Simulation summary

Ga2BiAsO8 (space group Cmmm) / PBEsol+D3(BJ) (remark: doubtful: it includes the strain energy of another functional's geometry) / formation energy -1.4 eV/atom
CsKLiP (cesium potassium lithium phosphide) (space group R3m) / N12-SX / calculated smallest direct gap 0.190 eV
TaZr3C2N2 (space group R-3m), under biaxial strain of +3% in the (0001) plane / GGA-PBEsol (remark: without LO-TO splitting) / highest zone-center phonon 634 cm-1
Cr-Fe-Pd compound CrFe2Pd2 (space group I4/mmm) / optB88-vdW (remark: doubtful) / formation energy 0.1 eV/atom
SrPb5Te6 (space group C2/m), at 3 GPa / GGA-PBEsol (remark: doubtful) / mean electronic relative permittivity 22.69 / long-wavelength refractive index (mean over directions) 4.763
NaK2SbO4 (space group I-4) / PBEsol+D3 / volume 18 Å³/atom
Mg2Ni3As (magnesium nickel arsenide) (space group R-3m) / SevenNet-0 (machine-learned potential) (remark: without LO-TO splitting) / highest zone-center phonon 341 cm-1
NaAlSe2 (sodium aluminum selenide) (space group R-3m) / BEEF-vdW / volume 22 Å³/atom [measured: NaAlSe2 (C2/c): volume 24.88 Å³/atom (diffraction)]
TiTaCo2Si2 (titanium tantalum cobalt silicide) (space group Amm2) / r2SCAN meta-GGA / formation energy -0.3 eV/atom
Hf-Au-In compound HfAuIn (space group P4/nmm) / r2SCAN meta-GGA / volume 21 Å³/atom
TaFe3Ni2 (space group Fmm2) / r2SCAN meta-GGA / density of states within about 0.2 eV of the Fermi level 0.596 states/eV per atom / spin polarisation near the Fermi level -33.20 % / largest spin moment on one atom 3.012 μB
Mg2ZnO3 (space group P4/nmm), +3% uniaxial strain along [100] / vdW-DF2 / volume 10 Å³/atom
Te2Se (space group P6_3mc) / rVV10 (remark: without LO-TO splitting) / highest zone-center phonon 179 cm-1
Zn5CdS4Te2 (space group Cm) / PET-MAD-S 1.6 (machine-learned potential) / formation energy -0.8 eV/atom
CdSnGeZnO4 (space group Pm), [010], [001] shear strain component = +3% / MS-PBEl / calculated smallest direct gap 1.220 eV
BaZrO3 (barium zirconium oxide) (space group I4/mcm), [110], [001] shear strain component = +3% / r2SCAN meta-GGA (remark: without LO-TO splitting) / highest zone-center phonon 796 cm-1 [measured: unstrained BaZrO3 (cubic perovskite, Pm-3m): highest zone-centre phonon 520 cm⁻¹ (ceramic, IR spectroscopy)]
In3CuAs2S2 (space group P-4m2) / HSE06 hybrid DFT / shear modulus (Hill average) 27.78 GPa / Young's modulus (Hill average) 72.48 GPa / elastic constant C11 111.4 GPa / elastic constant C12 29.46 GPa / elastic constant C13 49.19 GPa / elastic constant C33 78.91 GPa
PtNaPO4 (space group I4/mcm) / GGA-PBEsol / mean electronic relative permittivity 3.263 / long-wavelength refractive index (mean over directions) 1.806 / birefringence (extraordinary less ordinary index) 0.557
ZnCsSbBr6 (space group P312) / r2SCAN+D3(BJ) / volume 38 Å³/atom
Ni3In2Te2 (nickel indium telluride) (space group R-3m) / GGA-PBEsol / bulk modulus 80 GPa
BaNiSi2 (barium nickel silicide) (space group R3m) / WC / volume 20 Å³/atom
Pd-Al compound Pd4Al3 (space group Immm) / r2SCAN meta-GGA (remark: without LO-TO splitting) / highest zone-center phonon 344 cm-1
GeSi8C (space group R3m) / AM05 (remark: doubtful: it includes the strain energy of another functional's geometry) / formation energy 0.2 eV/atom
HgLiSeI (space group R3m) / GGA-PBEsol / lowest optical phonon at the zone centre (negative if imaginary) 25.11 cm⁻¹